DFT results

AlInSSe [P3m1] / PET-MAD-S 1.6+D3(BJ) (machine-learned potential) / V/N 25 Å^3/atom
ordered PbSe₀.₈Te₀.₂ [R-3m], (0001) plane strained biaxially by +2% / SevenNet-0 (machine-learned potential) / V/N 32 Å^3/atom
Hf3W2 [R-3m] / vdW-DF3-opt2 / V/N 19 Å^3/atom
TaPt [Cmcm] / PBEsol / V/N 16 Å^3/atom
Ga₂NP [R3m] / LDA / V/N 15 Å^3/atom
AgSr [R-3m] / vdW-DF3-opt2 / V/N 35 Å^3/atom [lab value: AgSr (Pnma): volume = 31.64 Å³/atom (diffraction)]
MoNb₄ [I4/m], (001) plane strained biaxially by +0.5% / HSE06 / V/N 17 Å^3/atom
Rh3AsP [I212121] / HSE06 / V/N 14 Å^3/atom
AsGa₅PSb₃ [R3m], (10-10) plane strained biaxially by +1.6% / PBEsol / V/N 26 Å^3/atom
ThTeF2 [Pmmn] / PET-OMat-S (machine-learned potential) / V/N 20 Å^3/atom
ordered ZrBr₂.₅Cl₀.₅ [Amm2] / r²SCAN+D3(BJ) / V/N 30 Å^3/atom
A15 IrV₃ [Pm-3n] / HSE06 / V/N 13 Å^3/atom [lab value: volume = 13.70 Å³/atom (diffraction)]
AlAsHgSeTe₃ [P1] / HSE06 / V/N 33 Å^3/atom
V2WMo [Fm-3m], at 6 GPa / LDA / V/N 13 Å^3/atom
CaSe₆Sn₄Sr [C2/m] / r2SCAN / V/N 28 Å^3/atom
AlAs₆BGa₄ [P3m1] / PET-MAD-S 1.6 (machine-learned potential) / V/N 21 Å^3/atom
H₂Lu₂SSe [P-3m1] / SCAN / V/N 15 Å^3/atom
AsISr₂ [R-3m] / TM / V/N 35 Å^3/atom
HgPb₃S₃Te [Pmm2] / r2SCAN / V/N 29 Å^3/atom
P₂Ru₃ [P-3m1] / optB86b-vdW / V/N 14 Å^3/atom
Na2HgCl2Br2 [C2] / PBEsol / V/N 28 Å^3/atom
PbMg2H6 [P4/mmm] / PBE0 / V/N 13 Å^3/atom
MgZnPt2O6 [R3] / HSE06 / V/N 10 Å^3/atom
BaI₆KRbSr [R3] / MS-PBEl / V/N 55 Å^3/atom